First-principles data

At the N12 level, Sr3CoN3 (space group Cmcm) shows a largest local magnetic moment (spin contribution) of 1.119 Bohr magnetons.
At the DFT-LDA level, TiNb2Mn3 (space group P4/mmm) shows a largest local magnetic moment (spin contribution) of 0.001 Bohr magnetons.
At the GGA-PBEsol level, Ca2VO4 (space group Pbam) ((010)-layered antiferromagnetic order) shows a largest local magnetic moment (spin contribution) of 0.961 Bohr magnetons and a total energy referenced to the ferromagnetically initialised calculation of 0.46 meV per V atom.
At the HSE level, TlVS2O8 (space group C2/m) shows a largest local magnetic moment (spin contribution) of 1.866 Bohr magnetons.
At the HSE level, Magnéli phase V9O17 (remark: doubtful: the cells may differ in a second way, such as a distortion that only some of them made, so their differences needn't come from the stated change) shows a largest local magnetic moment (spin contribution) of 1.390 Bohr magnetons.
At the HISS level, Sr2FeNbO6 (space group C2/m) (+1.2% axial strain in the [010] direction) (remark: not the ground state) shows a largest local magnetic moment (spin contribution) of 4.246 Bohr magnetons, a ΔE vs. the undeformed cell of 1.445 meV atom⁻¹ and a uniaxial normal stress (compression negative) of 3.149 GPa.
According to r2SCAN+D3(BJ), UO2Br (space group Cmcm) (+2.4% axial strain in the [100] direction) has a largest local magnetic moment (spin contribution) of 0.887 Bohr magnetons, a ΔE vs. the undeformed cell of 13.00 meV atom⁻¹ and a uniaxial normal stress (compression negative) of 8.115 GPa.
At the TASK level, HfVBr6 (space group P-31m) (up-up-down spin configuration) shows a largest local magnetic moment (spin contribution) of 2.579 Bohr magnetons.
According to HSE, H4CrO2Cl2 (space group C2/m) (120° spin-spiral state) has a largest local magnetic moment (spin contribution) of 3.698 Bohr magnetons and a relative energy (ferromagnetic start = 0) of -7.477 meV per Cr atom.
At the HSE level, Ba2UMnS6 (space group Fm-3m) (ε = +1.5% along [110], all other strain components zero) shows a largest local magnetic moment (spin contribution) of 4.242 Bohr magnetons.
In the lab, CrCl3 (R-3) shows an ordered moment of 2.86 μB (for Cr, at 5.5 K, by neutron diffraction, on a single crystal). According to r²SCAN, CrCl3 (space group Pm-3m) (using the MoCl3 cell parameters) has a largest local magnetic moment (spin contribution) of 2.894 Bohr magnetons.
At the DFT-LDA level, MnCo2B4 (space group Immm) (spins parallel) shows a largest local magnetic moment (spin contribution) of 1.256 Bohr magnetons.
According to mTASK, ScVNO (space group P4/mmm) has a largest local magnetic moment (spin contribution) of 2.570 Bohr magnetons.
According to mTASK, TlNiAlF6 (space group P312) (+3.6% equibiaxial strain in (0001)) has a largest local magnetic moment (spin contribution) of 1.824 Bohr magnetons.
At the B1WC level, PrBr3 (space group Cmcm) shows a largest local magnetic moment (spin contribution) of 1.909 Bohr magnetons.
According to vdW-DF-cx, Rb4IrO4 (space group C2/m) has a largest local magnetic moment (spin contribution) of 1.541 Bohr magnetons.
According to HSE, CoCu3 (space group Pm-3m) (tetrahedral magnetic structure) has a largest local magnetic moment (spin contribution) of 1.942 Bohr magnetons.
At the HISS level, MnVSe3 (space group P21/m) shows a largest local magnetic moment (spin contribution) of 4.097 Bohr magnetons.
According to HSE, CsRbMgCrH6 (space group P3m1) ((0001)-layered antiferromagnetic order) has a largest local magnetic moment (spin contribution) of 1.994 Bohr magnetons.
According to r²SCAN, CoC4N2H4Br2 (space group Cmmm) has a largest local magnetic moment (spin contribution) of 2.553 Bohr magnetons.
According to HSE, NiGe2F6 (space group C2/m) has a largest local magnetic moment (spin contribution) of 1.802 Bohr magnetons.
At the optPBE-vdW level, MoBr4 (space group C2/m) (-0.8% uniaxial strain along [001]) shows a largest local magnetic moment (spin contribution) of 0.753 Bohr magnetons.
At the r2SCAN+D3(BJ)-ATM level, orthorhombic perovskite ScVO3 (ε = +1% along [010], all other strain components zero) shows a largest local magnetic moment (spin contribution) of 1.599 Bohr magnetons.
According to r2SCAN+SOC, Li3CeSb2 (space group P-3m1) (+3.6% [11-20]/[1-100] shear strain) has a largest local magnetic moment (spin contribution) of 0.993 Bohr magnetons and a magnitude of the largest atomic orbital magnetic moment of 0.206 Bohr magnetons.